First-principles data

- γ-TaNO, +2.4% biaxial strain parallel to (100): DD-r2SCANH calculated band gap 3.3 eV; vs expt.: unstrained TaNO (C2/m): band gap = 2.03 eV (powder, optical)